crystal & symmetry & system & method & remark & ω_max(Γ) [cm^-1] & measured \\
\hline
LiC2O2 & C2/m & -1% biaxial strain in the (010) plane & HISS & without LO-TO splitting & 1967 & - \\
intermetallic In₃IrAu₂ & No. 123 & - & DFT (PBEsol) & without LO-TO splitting & 160 & - \\
titanium niobium carbide (TiNbC₂) & No. 160 & - & DFT (PBEsol) & without LO-TO splitting & 711 & - \\
TaAs2 & P6422 & - & PET-MAD-S 1.6 (machine-learned potential) & without LO-TO splitting & 199 & TaAs2 (C2/m): highest zone-centre phonon = 286 cm⁻¹ (by Raman scattering, on a single crystal) \\
AgGaPH & No. 156 & - & DFT (LDA) & without LO-TO splitting & 1378 & - \\
Ga₂NAs & No. 115 & +4.5% shear deformation between [110] and [001] & DFT (r2SCAN) & without LO-TO splitting & 526 & - \\
CdZn₂SSe₂ & No. 8 & - & PET-OMAD-S (machine-learned potential) & without LO-TO splitting & 299 & - \\
YCrO3 & R-3c & - & DFT (r2SCAN) & not the ground state; without LO-TO splitting & 738 & - \\
AgBS₂ & No. 15 & -2% (001) biaxial strain & rVV10 & without LO-TO splitting & 778 & - \\
intermetallic WNi₃ & No. 139 & - & hybrid DFT (HSE06) & without LO-TO splitting & 277 & - \\
YSbO₄ & No. 141 & - & DFT (PBEsol) & without LO-TO splitting & 795 & - \\
Ge5C3 & Cm & - & DFT (PBEsol) & without LO-TO splitting & 976 & - \\
zinc scandium oxide (Zn₂Sc₆O) & No. 225 & fixed Mg₂Sc₆O cell & MACE-MPA-0 (machine-learned potential) & without LO-TO splitting & 291 & - \\
cesium strontium fluoride (Cs₂SrF₄) & No. 139 & under 2 GPa pressure & PET-MAD-S 1.6 (machine-learned potential) & without LO-TO splitting & 411 & - \\
Bi2S3 & P21/m & on the lattice of Bi2Se3 & DFT (r2SCAN) & without LO-TO splitting & 268 & - \\
TaSe2 & R-3m & -0.75% uniaxial strain along [11-20] & rVV10 & without LO-TO splitting & 252 & - \\
intermetallic SrPdNi₄ & No. 187 & - & DFT (PBEsol) & without LO-TO splitting & 274 & - \\
selenium(IV) oxide & No. 135 & +0.75% shear deformation between [110] and [001] & r2SCAN+D3(BJ) & without LO-TO splitting & 943 & - \\
ordered LaTa₀.₅Nb₁.₅Au₂ & No. 21 & fixed La₂TaNb₃Ir₄ cell & PET-OMat-S (machine-learned potential) & without LO-TO splitting & 245 & - \\
ilmenite-type calcium tin oxide & - & -2% (0001) biaxial strain & DFT (PBEsol) & without LO-TO splitting & 622 & - \\
NaBVO₄ & No. 82 & - & DFT (r2SCAN) & without LO-TO splitting & 960 & - \\
gamma-Sr₂GeSe₄ & - & -1.5% (001) biaxial strain & DFT (PBEsol) & without LO-TO splitting & 279 & - \\
magnesium osmium oxide (MgOsO₄) & No. 30 & - & DFT (PBEsol) & without LO-TO splitting & 767 & - \\
sodium ruthenium bromide (Na₂RuBr₆) & No. 225 & - & DFT (r2SCAN) & doubtful: the run may have ended in a false, metastable or unconverged electronic or spin state; without LO-TO splitting & 238 & - \\
intermetallic Fe₂PtPd & No. 65 & - & DFT (r2SCAN) & without LO-TO splitting & 251 & - \\
yttrium titanium nitride (YTi₂N₃) & No. 139 & fixed YZr₂N₃ cell & DFT (PBEsol) & without LO-TO splitting & 524 & - \\
Cd₄Zn₂SeS₃Te₂ & No. 5 & -1.5% (001) biaxial strain & DFT (PBEsol) & without LO-TO splitting & 290 & - \\
Ca₂Y₂AgAuSe₂Te₄ & No. 38 & - & DFT (r2SCAN) & without LO-TO splitting & 179 & - \\
Pb2Ge2S3Se & R-3m & - & DFT (PBEsol) & without LO-TO splitting & 240 & - \\
BSH & No. 11 & fixed BSF cell & r2SCAN+D3(BJ) & without LO-TO splitting & 2628 & - \\
CuZnHgBTe₄ & No. 82 & - & DFT (r2SCAN) & without LO-TO splitting & 514 & - \\
intermetallic MnCoAl & No. 129 & - & hybrid DFT (HSE06) & doubtful; without LO-TO splitting & 296 & - \\